Simulation summary

formula, space group, system, method, remark, result, measured
Al2TeSe, R3m, on the lattice of Ga2TeSe, HSE06@PBE, -, calculated energy band gap 1.35 eV, -
rocksalt ZrN, -, -, DFT (PBE), -, enthalpy of formation -1.76 eV/atom, formation enthalpy -368.4 kJ/mol (B1)
AuCu5Br6, "P3m1, no. 156", -, GFN1-xTB (tight binding), -, lowest optical phonon frequency at Γ (imaginary shown as negative) 14.27 cm^-1, -
SnSi3O8, "Pmm2, no. 25", uniaxial strain ∥ [001]: +2%, rigid-ion Morse (force field), -, cell volume per atom 9.3 Å³ per atom, -
GeO2, "P41212, no. 92", -, PW91, doubtful: it includes the strain energy of another functional's geometry, relative energy E_rel (reference: Fd-3m structure) -138.7 meV per atom, -
HfSn3O8, "I-42m, no. 121", -, DFT (PBEsol), -, cell volume per atom 11.3 Å³ per atom, -
TaNb3P4, "C2, no. 5", (001) in-plane biaxial strain of -1.5%, DFT (PBEsol), -, a 4.623 angstrom; unit-cell parameter b 11.11 angstrom; c-axis lattice parameter 4.724 angstrom; volumetric mass density 7.987 g/cc; mean nearest-neighbour distance 2.484 angstrom; shortest center-to-vertex distance in the Nb coordination polyhedron 2.484 angstrom, -
W3Mo5N8, "Pmm2, no. 25", "Pmm2 configuration, 31% heteroatomic pairs", AM05, doubtful: it includes the strain energy of another functional's geometry, total energy with respect to the Pm-ordered phase -34.84 meV per atom, -
AuInSn3, "Cc, no. 9", uniaxial strain ∥ [001]: -1.5%, DFT (r2SCAN), -, calculated energy band gap 0.00 eV, -
VPtTe4, P2/m, at 6 GPa, SCAN, -, "near-Fermi-level density of states (DOS, window half-width ≈ 0.2 eV) 0.377 states/eV per atom; spin polarisation near the Fermi level 18.19 %; largest local magnetic moment (spin contribution) 1.887 μ_B", -
Bi3SbS3Te3, R3m, -1% uniaxial strain along [1-100], PBE+D3(BJ), -, a 4.133 angstrom; c-axis lattice parameter 57.64 angstrom; volumetric mass density 7.126 g/cc; mean nearest-neighbour distance 2.904 angstrom; shortest center-to-vertex distance in the Bi coordination polyhedron 2.741 angstrom; longest Bi–X distance (X = first-shell neighbor) 3.213 angstrom, -
zinc-blende GaN, F-43m, +1.5% uniaxial strain along [111], MACE-MPA-0 (machine-learned potential), -, cell volume per atom 11.8 Å³ per atom, unstrained GaN (P63mc): volume 11.52 Å³/atom (diffraction)
AlBN2, "R3m, no. 160", -, DFT (PBEsol), -, cell volume per atom 8.2 Å³ per atom, -
W2Mo, P-3m1, +3% biaxial strain in the (0001) plane, DFT (PBE), -, cell volume per atom 16.5 Å³ per atom, -
rock-salt NbC, Fm-3m, -, DFT (PBEsol), -, cell volume per atom 11.0 Å³ per atom, volume 11.16 Å³/atom (diffraction)
Li2GeMoO6, "R-3, no. 148", -, DFT (PBEsol), doubtful, electron effective mass m* 1.24 m₀, -
ZnGeO2, C2/m, -, HSE06@PBE, -, calculated minimum vertical band gap 2.550 eV, -
Ti3VO8, P-4m2, -0.8% uniaxial strain along [001], DFT (PBE), -, cell volume per atom 11.5 Å³ per atom, -
YSc4InN6, "P4mm, no. 99", -, PBE0, -, calculated energy band gap 1.83 eV, -
MgZnAl4O8, F-43m, +3.6% biaxial strain in the (001) plane, DFT (PBE), -, strain-induced change in total energy 18.09 meV per atom; direction-averaged in-plane stress σip (positive for tension) 8.118 GPa, -
RuNiAl2, "P4/mmm, no. 123", -, WC, -, compression modulus 197 GPa, -
HfTi3O8, "C2/m, no. 12", (100) in-plane biaxial strain of +2%, GFN1-xTB (tight binding), -, calculated energy band gap 1.35 eV, -
Pt2Ni2GeSi3, "Pm, no. 6", (001) in-plane biaxial strain of +0.8%, DFT (PBEsol), -, cell volume per atom 13.8 Å³ per atom, -
defect chalcopyrite CdGa2Te4, "I-4, no. 82", "(100) in-plane biaxial strain of +2%, no out-of-plane cell relaxation", PW91, -, electron effective mass m* 0.11 m₀, -
Hf5S9Se, "P3m1, no. 156", -, HSE06@PBE, -, calculated energy band gap 1.21 eV, -
MgHgSeTe, "R3m, no. 160", -, PET-OMat-S (machine-learned potential), -, enthalpy of formation -0.62 eV/atom, -
CdZnSeTe, "Pmm2, no. 25", -, PET-OMat-S+D3(BJ) (machine-learned potential), -, lowest optical phonon frequency at Γ (imaginary shown as negative) 41.44 cm^-1, -
4H-Ge, P63/mmc, -2.4% biaxial strain in the (0001) plane, GFN1-xTB (tight binding), -, cell volume per atom 23.6 Å³ per atom, "unstrained Ge (Fd-3m): volume 22.64 Å³/atom (298 K, diffraction)"
GaS, -, "sheet, +3% biaxial strain in its plane", DFT (PBEsol), -, "strain-induced change in total energy 14.91 meV per atom; average in-plane stress σ2D (+ tensile, − compressive) 2.814 N/m", -
TiPtSi2, "Pmn21, no. 31", -, WC, doubtful: it includes the strain energy of another functional's geometry, enthalpy of formation -0.64 eV/atom, -
ZrTa, Cmmm, -, DFT (PBEsol), -, compression modulus 142 GPa, -
Mo3ReS8, "Pm, no. 6", "(001) in-plane biaxial strain of +1.6%, no out-of-plane cell relaxation", PBE+D3(BJ), -, mean nearest-neighbour distance 2.399 angstrom; shortest center-to-vertex distance in the Mo coordination polyhedron 2.401 angstrom; longest Mo–X distance (X = first-shell neighbor) 2.449 angstrom, -